{"formula": "Pt3In5", "sg": "I4/m", "xc": "r2SCAN meta-GGA", "enthalpy of formation [eV per atom]": -0.57}
{"formula": "rhombohedral Cd2Cr3IrS8", "sg": "R-3m", "xc": "HSE06 hybrid DFT", "computed direct gap Eg^dir [eV]": 2.49}
{"formula": "rhombohedral Ti4Ta2PtAu3C4", "sg": "R-3m", "xc": "r2SCAN meta-GGA", "enthalpy of formation [eV per atom]": -0.75}
{"formula": "orthorhombic MnNb17O18", "sg": "Pmmm", "xc": "r2SCAN meta-GGA", "computed energy band gap [eV]": 0.00}
{"formula": "Mg4Be6O(PO4)6", "sg": "P23", "xc": "HSE06 hybrid DFT", "computed energy band gap [eV]": 6.40}
{"formula": "NiRuP", "sg": "P-62m", "case": "(11-21) surface", "xc": "RPBE", "E_ads(N) from RPBE [eV]": 0.28, "E_ads(O) from RPBE [eV]": 0.66, "RPBE adsorption energy difference E_ads(N) − E_ads(O) [eV]": -0.38}
{"formula": "rhombohedral Ba3Lu4O9(02-27) surface", "sg": "R3", "xc": "r2SCAN meta-GGA", "surface energy γ [J m-2]": 1.08}
{"formula": "orthorhombic ThRu2P2", "sg": "Pnma", "xc": "r2SCAN meta-GGA", "B0 [GPa]": 198}
{"formula": "monoclinic Gd2MgHfO6", "sg": "P21/m", "xc": "r2SCAN meta-GGA", "shear modulus μ [GPa]": 84, "Young modulus [GPa]": 215}
{"formula": "HfTiV4Mo2O20", "sg": "P1", "xc": "r2SCAN meta-GGA", "shear modulus μ [GPa]": 35, "Young modulus [GPa]": 80}
{"formula": "orthorhombic KCuSnTe2(100) surface", "sg": "Pnma", "xc": "r²SCAN+rVV10", "ionization energy [eV]": 3.20}
{"formula": "Ti2FeCo3GaGe", "sg": "Cmme", "case": "(111) surface", "xc": "r2SCAN meta-GGA", "surface energy γ [J m-2]": 2.25}
{"formula": "cubic RuIr3Ga4(100) surface", "sg": "Im-3m", "xc": "r2SCAN meta-GGA", "surface energy γ [J m-2]": 1.99}
{"formula": "orthorhombic Rh3In5AlTe(100) surface", "sg": "Fmm2", "xc": "DFT (PBEsol)", "surface energy γ [J m-2]": 1.10}
{"formula": "monoclinic indium(III) selenide (In2Se3)", "sg": "Cm", "measured": "In2Se3 (R-3m): volume 27.85 Å³/atom (diffraction)", "xc": "r²SCAN+rVV10", "atomic volume [Å³/atom]": 26.1}
{"formula": "monoclinic calcium gallate", "xc": "r2SCAN meta-GGA", "mass density [g/cc]": 4.37, "signed distance to the hull of all other phases (positive above) [meV per atom]": 1, "energy of cohesion [eV per atom]": 5.19}
{"formula": "Mg16Se13S3", "sg": "P63/mmc", "xc": "r2SCAN meta-GGA", "mass density [g/cc]": 3.92, "signed distance to the hull of all other phases (positive above) [meV per atom]": 32, "energy of cohesion [eV per atom]": 3.64}
{"formula": "cubic MnCoRuSn", "sg": "F-43m", "xc": "r2SCAN meta-GGA", "computed energy band gap [eV]": 0.00}
{"formula": "monoclinic HgIn4Te7", "sg": "C2", "xc": "HSE06 hybrid DFT", "computed direct gap Eg^dir [eV]": 1.24, "computed band gap including spin-orbit coupling [eV]": 1.02}
{"formula": "hexagonal MnIr3", "sg": "P63/mmc", "xc": "r2SCAN meta-GGA", "enthalpy of formation [eV per atom]": -0.20}
{"formula": "Hf3NiPt2", "sg": "Cmcm", "case": "(112) surface, no spin", "xc": "r2SCAN meta-GGA", "surface energy γ [J m-2]": 1.94}
{"formula": "hexagonal Al4As6O21", "sg": "P-62c", "case": "neutral oxygen-site vacancy", "xc": "r2SCAN meta-GGA", "ΔM_tot per vacancy [μ_B]": 0.00}
{"formula": "tetragonal TiCoGa4Al", "sg": "P4/mmm", "xc": "BEEF-vdW", "atomic volume [Å³/atom]": 15.6}
{"formula": "tetragonal Pt4Zn5", "sg": "I4/mmm", "xc": "r2SCAN meta-GGA", "atomic volume [Å³/atom]": 14.6}